First-principles data

PbPtO4 [Pnma], temperature: 300
functional: Boltzmann equation in PET-MAD, on a structure that the potential relaxed and DFT didn't
share of the lattice thermal conductivity that is tunnelling between modes at 300 K by the Boltzmann equation in a learned potential: 1.00 %
share of the heat-carrying phonons' scattering that is by four-phonon collisions at 300 K by the Boltzmann equation in a learned potential: 6.0 %
free path beyond which half of the heat is carried at 300 K by the Boltzmann equation in a learned potential: 56.1 nm
lattice thermal conductivity along a at 300 K by the Boltzmann equation in a learned potential: 9.36 W/(m K)
lattice thermal conductivity along b at 300 K by the Boltzmann equation in a learned potential: 34.98 W/(m K)
lattice thermal conductivity along c at 300 K by the Boltzmann equation in a learned potential: 4.37 W/(m K)

Be3PoTe2 [Imm2], temperature: 300
functional: Boltzmann equation in PET-MAD, on a structure that the potential relaxed and DFT didn't
share of the lattice thermal conductivity that is tunnelling between modes at 300 K by the Boltzmann equation in a learned potential: 0.18 %
share of the heat-carrying phonons' scattering that is by four-phonon collisions at 300 K by the Boltzmann equation in a learned potential: 10.4 %
free path beyond which half of the heat is carried at 300 K by the Boltzmann equation in a learned potential: 188.4 nm
lattice thermal conductivity along a at 300 K by the Boltzmann equation in a learned potential: 40.90 W/(m K)
lattice thermal conductivity along b at 300 K by the Boltzmann equation in a learned potential: 30.93 W/(m K)
lattice thermal conductivity along c at 300 K by the Boltzmann equation in a learned potential: 31.82 W/(m K)

ZnAl2SnSb4 [I-4], temperature: 300
functional: Boltzmann equation in PET-MAD, on a structure that the potential relaxed and DFT didn't
share of the lattice thermal conductivity that is tunnelling between modes at 300 K by the Boltzmann equation in a learned potential: 0.26 %
share of the heat-carrying phonons' scattering that is by four-phonon collisions at 300 K by the Boltzmann equation in a learned potential: 12.8 %
free path beyond which half of the heat is carried at 300 K by the Boltzmann equation in a learned potential: 749.8 nm
lattice thermal conductivity along a at 300 K by the Boltzmann equation in a learned potential: 22.94 W/(m K)
lattice thermal conductivity along b at 300 K by the Boltzmann equation in a learned potential: 22.94 W/(m K)
lattice thermal conductivity along c at 300 K by the Boltzmann equation in a learned potential: 20.32 W/(m K)

SrVB2O6 [R-3], temperature: 300, grain: 50
functional: Boltzmann equation in PET-OMat, on a structure that the potential relaxed and DFT didn't
share of the lattice thermal conductivity that is tunnelling between modes at 300 K by the Boltzmann equation in a learned potential: 9.01 %
share of the heat-carrying phonons' scattering that is by four-phonon collisions at 300 K by the Boltzmann equation in a learned potential: 6.8 %
free path beyond which half of the heat is carried at 300 K by the Boltzmann equation in a learned potential: 17.5 nm
lattice thermal conductivity along a at 300 K by the Boltzmann equation in a learned potential: 4.88 W/(m K)
lattice thermal conductivity along b at 300 K by the Boltzmann equation in a learned potential: 4.88 W/(m K)
lattice thermal conductivity along c at 300 K by the Boltzmann equation in a learned potential: 3.83 W/(m K)

KInSb4 [Pnma], temperature: 300
functional: Boltzmann equation in PET-MAD, on a structure that the potential relaxed and DFT didn't
share of the lattice thermal conductivity that is tunnelling between modes at 300 K by the Boltzmann equation in a learned potential: 6.79 %
share of the heat-carrying phonons' scattering that is by four-phonon collisions at 300 K by the Boltzmann equation in a learned potential: 13.6 %
free path beyond which half of the heat is carried at 300 K by the Boltzmann equation in a learned potential: 14.6 nm
lattice thermal conductivity along a at 300 K by the Boltzmann equation in a learned potential: 0.58 W/(m K)
lattice thermal conductivity along b at 300 K by the Boltzmann equation in a learned potential: 2.19 W/(m K)
lattice thermal conductivity along c at 300 K by the Boltzmann equation in a learned potential: 0.48 W/(m K)

KLaZn2As2O [P4/nmm], temperature: 300
functional: Boltzmann equation in PET-MAD, on a structure that the potential relaxed and DFT didn't
share of the lattice thermal conductivity that is tunnelling between modes at 300 K by the Boltzmann equation in a learned potential: 4.65 %
share of the heat-carrying phonons' scattering that is by four-phonon collisions at 300 K by the Boltzmann equation in a learned potential: 7.5 %
free path beyond which half of the heat is carried at 300 K by the Boltzmann equation in a learned potential: 12.9 nm
lattice thermal conductivity along a at 300 K by the Boltzmann equation in a learned potential: 4.42 W/(m K)
lattice thermal conductivity along b at 300 K by the Boltzmann equation in a learned potential: 4.42 W/(m K)
lattice thermal conductivity along c at 300 K by the Boltzmann equation in a learned potential: 0.94 W/(m K)

orthorhombic bismuth vanadate, temperature: 300
functional: Boltzmann equation in PET-MAD, on a structure that the potential relaxed and DFT didn't
share of the lattice thermal conductivity that is tunnelling between modes at 300 K by the Boltzmann equation in a learned potential: 36.02 %
share of the heat-carrying phonons' scattering that is by four-phonon collisions at 300 K by the Boltzmann equation in a learned potential: 13.6 %
free path beyond which half of the heat is carried at 300 K by the Boltzmann equation in a learned potential: 1.7 nm
lattice thermal conductivity along a at 300 K by the Boltzmann equation in a learned potential: 1.76 W/(m K)
lattice thermal conductivity along b at 300 K by the Boltzmann equation in a learned potential: 1.66 W/(m K)
lattice thermal conductivity along c at 300 K by the Boltzmann equation in a learned potential: 0.93 W/(m K)
experiment: BiVO4 (C2/c): thermal conductivity = 1.74 W/(m K) (polycrystal, 96% dense, 295 K, laser flash diffusivity with DSC heat capacity)

potassium chloride [P63/mmc], temperature: 300
functional: Boltzmann equation in PET-MAD, on a structure that the potential relaxed and DFT didn't
share of the lattice thermal conductivity that is tunnelling between modes at 300 K by the Boltzmann equation in a learned potential: 6.66 %
share of the heat-carrying phonons' scattering that is by four-phonon collisions at 300 K by the Boltzmann equation in a learned potential: 23.9 %
free path beyond which half of the heat is carried at 300 K by the Boltzmann equation in a learned potential: 7.8 nm
lattice thermal conductivity along a at 300 K by the Boltzmann equation in a learned potential: 2.38 W/(m K)
lattice thermal conductivity along b at 300 K by the Boltzmann equation in a learned potential: 2.38 W/(m K)
lattice thermal conductivity along c at 300 K by the Boltzmann equation in a learned potential: 3.20 W/(m K)
experiment: KCl (Fm-3m): thermal conductivity = 6.7 W/(m K) (295 K, experimental value quoted from Sirdeshmukh's Alkali Halides handbook); KCl (sylvite, Fm-3m): thermal conductivity = 6.53 W/(m K) (single crystal)

Cs2ZnSiTe4 [C2/c], temperature: 300
functional: Boltzmann equation in PET-MAD, on a structure that the potential relaxed and DFT didn't
share of the lattice thermal conductivity that is tunnelling between modes at 300 K by the Boltzmann equation in a learned potential: 30.04 %
share of the heat-carrying phonons' scattering that is by four-phonon collisions at 300 K by the Boltzmann equation in a learned potential: 9.7 %
free path beyond which half of the heat is carried at 300 K by the Boltzmann equation in a learned potential: 18.6 nm
lattice thermal conductivity along a at 300 K by the Boltzmann equation in a learned potential: 0.41 W/(m K)
lattice thermal conductivity along b at 300 K by the Boltzmann equation in a learned potential: 0.40 W/(m K)
lattice thermal conductivity along c at 300 K by the Boltzmann equation in a learned potential: 0.25 W/(m K)

LiLuZnP2 [P3m1], temperature: 300
functional: Boltzmann equation in PET-MAD, on a structure that the potential relaxed and DFT didn't
share of the lattice thermal conductivity that is tunnelling between modes at 300 K by the Boltzmann equation in a learned potential: 1.05 %
share of the heat-carrying phonons' scattering that is by four-phonon collisions at 300 K by the Boltzmann equation in a learned potential: 8.3 %
free path beyond which half of the heat is carried at 300 K by the Boltzmann equation in a learned potential: 77.9 nm
lattice thermal conductivity along a at 300 K by the Boltzmann equation in a learned potential: 8.41 W/(m K)
lattice thermal conductivity along b at 300 K by the Boltzmann equation in a learned potential: 8.41 W/(m K)
lattice thermal conductivity along c at 300 K by the Boltzmann equation in a learned potential: 6.53 W/(m K)

La2ZnPtO6 [P21/c], temperature: 300
functional: Boltzmann equation in PET-MAD, on a structure that the potential relaxed and DFT didn't
share of the lattice thermal conductivity that is tunnelling between modes at 300 K by the Boltzmann equation in a learned potential: 10.45 %
share of the heat-carrying phonons' scattering that is by four-phonon collisions at 300 K by the Boltzmann equation in a learned potential: 5.2 %
free path beyond which half of the heat is carried at 300 K by the Boltzmann equation in a learned potential: 29.6 nm
lattice thermal conductivity along a at 300 K by the Boltzmann equation in a learned potential: 3.46 W/(m K)
lattice thermal conductivity along b at 300 K by the Boltzmann equation in a learned potential: 3.34 W/(m K)
lattice thermal conductivity along c at 300 K by the Boltzmann equation in a learned potential: 4.24 W/(m K)

gadolinium oxytelluride [I4/mmm], temperature: 300
functional: Boltzmann equation in PET-OMat, on a structure that the potential relaxed and DFT didn't
share of the lattice thermal conductivity that is tunnelling between modes at 300 K by the Boltzmann equation in a learned potential: 1.45 %
share of the heat-carrying phonons' scattering that is by four-phonon collisions at 300 K by the Boltzmann equation in a learned potential: 11.4 %
free path beyond which half of the heat is carried at 300 K by the Boltzmann equation in a learned potential: 20.1 nm
lattice thermal conductivity along a at 300 K by the Boltzmann equation in a learned potential: 11.67 W/(m K)
lattice thermal conductivity along b at 300 K by the Boltzmann equation in a learned potential: 11.67 W/(m K)
lattice thermal conductivity along c at 300 K by the Boltzmann equation in a learned potential: 3.86 W/(m K)

SiB4O8 [C2], temperature: 300
functional: Boltzmann equation in PET-MAD, on a structure that the potential relaxed and DFT didn't
share of the lattice thermal conductivity that is tunnelling between modes at 300 K by the Boltzmann equation in a learned potential: 0.46 %
share of the heat-carrying phonons' scattering that is by four-phonon collisions at 300 K by the Boltzmann equation in a learned potential: 4.2 %
free path beyond which half of the heat is carried at 300 K by the Boltzmann equation in a learned potential: 123.2 nm
lattice thermal conductivity along a at 300 K by the Boltzmann equation in a learned potential: 65.65 W/(m K)
lattice thermal conductivity along b at 300 K by the Boltzmann equation in a learned potential: 36.30 W/(m K)
lattice thermal conductivity along c at 300 K by the Boltzmann equation in a learned potential: 36.69 W/(m K)

Li2Zn5Ge5O4N8 [I-4], temperature: 300
functional: Boltzmann equation in PET-MAD, on a structure that the potential relaxed and DFT didn't
share of the lattice thermal conductivity that is tunnelling between modes at 300 K by the Boltzmann equation in a learned potential: 0.96 %
share of the heat-carrying phonons' scattering that is by four-phonon collisions at 300 K by the Boltzmann equation in a learned potential: 3.3 %
free path beyond which half of the heat is carried at 300 K by the Boltzmann equation in a learned potential: 150.6 nm
lattice thermal conductivity along a at 300 K by the Boltzmann equation in a learned potential: 30.69 W/(m K)
lattice thermal conductivity along b at 300 K by the Boltzmann equation in a learned potential: 30.69 W/(m K)
lattice thermal conductivity along c at 300 K by the Boltzmann equation in a learned potential: 12.90 W/(m K)

Nd2CdTe4 [Fd-3m], temperature: 300
functional: Boltzmann equation in PET-OMat, on a structure that the potential relaxed and DFT didn't
share of the lattice thermal conductivity that is tunnelling between modes at 300 K by the Boltzmann equation in a learned potential: 9.26 %
share of the heat-carrying phonons' scattering that is by four-phonon collisions at 300 K by the Boltzmann equation in a learned potential: 11.1 %
free path beyond which half of the heat is carried at 300 K by the Boltzmann equation in a learned potential: 45.0 nm
lattice thermal conductivity along a at 300 K by the Boltzmann equation in a learned potential: 1.23 W/(m K)
lattice thermal conductivity along b at 300 K by the Boltzmann equation in a learned potential: 1.23 W/(m K)
lattice thermal conductivity along c at 300 K by the Boltzmann equation in a learned potential: 1.23 W/(m K)

α-zinc phosphide, temperature: 300
functional: Boltzmann equation in PET-MAD, on a structure that the potential relaxed and DFT didn't
share of the lattice thermal conductivity that is tunnelling between modes at 300 K by the Boltzmann equation in a learned potential: 55.49 %
share of the heat-carrying phonons' scattering that is by four-phonon collisions at 300 K by the Boltzmann equation in a learned potential: 21.2 %
free path beyond which half of the heat is carried at 300 K by the Boltzmann equation in a learned potential: 1.2 nm
lattice thermal conductivity along a at 300 K by the Boltzmann equation in a learned potential: 0.83 W/(m K)
lattice thermal conductivity along b at 300 K by the Boltzmann equation in a learned potential: 0.83 W/(m K)
lattice thermal conductivity along c at 300 K by the Boltzmann equation in a learned potential: 0.61 W/(m K)